First-principles data

* monoclinic ZrW2MoSe3S5 in Pm: r2SCAN+D3(BJ) volume 19.9 Å³/atom
* BaAg2SnS3Te in P1: SevenNet-l3i5+D3(BJ) (machine-learned potential) volume 26.0 Å³/atom
* tetragonal TiTa5Ni2 in P-4m2: DFT-PBEsol volume 15.7 Å³/atom
* La2Pt2Mg in P4/mbm: DFT (LDA) volume 23.2 Å³/atom
* Sr2LiPd4Sb3 in P-4m2: DFT-r2SCAN volume 22.4 Å³/atom
* YSc3Sb4 in Cmmm: SevenNet-l3i5 (machine-learned potential) volume 26.7 Å³/atom
* cubic Rb2MnHgCl6 in Fm-3m: r2SCAN+rVV10 (remark: not the ground state) volume 26.9 Å³/atom
* monoclinic Ti3Sn2N5 in C2/m: DFT-PBEsol volume 11.9 Å³/atom
* monoclinic Au4Ag2Cd3 in C2/m: PET-OMAD-S (machine-learned potential) volume 17.6 Å³/atom
* Ca3Pd2 in P4/mbm: DFT-PBEsol volume 24.4 Å³/atom
* tetragonal Y5Bi4Se in I4/m: SevenNet-l3i5 (machine-learned potential) volume 30.4 Å³/atom
* hexagonal V4Pd3 in P6/mmm: DFT-HSE06 volume 14.2 Å³/atom
* orthorhombic Fe4Pd3Pt2 in Imm2: DFT-r2SCAN volume 14.0 Å³/atom
* monoclinic BaSrGa2F10 in C2: SevenNet-l3i5 (machine-learned potential) volume 17.1 Å³/atom
* tetragonal LiCuAlGaSe4 in I-4: SCAN+rVV10 volume 21.9 Å³/atom
* monoclinic SnSi in P21: GFN1-xTB (tight binding) (remark: doubtful: it relaxed to a cell whose proportions differ from the given one's by over 8%) volume 19.7 Å³/atom
* α-cristobalite SiO2 in P41212: non-SCC DFTB (tight binding) volume 13.5 Å³/atom; vs experiment: volume = 14.40 Å³/atom (338 K, diffraction)
* rhombohedral Ir3Pt in R-3m: DFT-r2SCAN volume 14.5 Å³/atom
* tetragonal ZrTiGe in I4/mmm: r2SCAN+SOC volume 18.1 Å³/atom
* orthorhombic IrNi6Cu5 in Immm: DFT-r2SCAN (remark: doubtful) volume 11.2 Å³/atom
* orthorhombic KNaCuS2 in Cmc21: DFT-PBEsol volume 21.5 Å³/atom
* orthorhombic Ta6W5Ru in Immm: DFT-r2SCAN volume 16.6 Å³/atom
* orthorhombic CaMgPd in Pnma: DFT-PBEsol volume 21.8 Å³/atom
* tetragonal Sc5SiSe4 in I4/m: DFT-PBEsol volume 19.8 Å³/atom
* monoclinic CaCdNb4O12 in C2/m: DFT-r2SCAN volume 13.0 Å³/atom
* B20 CoSi: DFT-PBEsol volume 10.5 Å³/atom
* Y3MnAl3Ge2 in P-62m: MS2 volume 19.4 Å³/atom
* monoclinic Mg2Zn4Se5Te in Cm: MACE-MPA-0 (machine-learned potential) volume 25.9 Å³/atom
* ZrTiGe2O8 in I-4: DFT-PBEsol volume 9.9 Å³/atom
* tetragonal Y3Ru2Ni in P4/mmm: DFT-PBEsol volume 18.8 Å³/atom
* hexagonal TaNbN2 in P-62m: DFT-r2SCAN volume 10.8 Å³/atom
* tetragonal RbMgAgTe2 in I-4m2: SevenNet-0 (machine-learned potential) volume 33.6 Å³/atom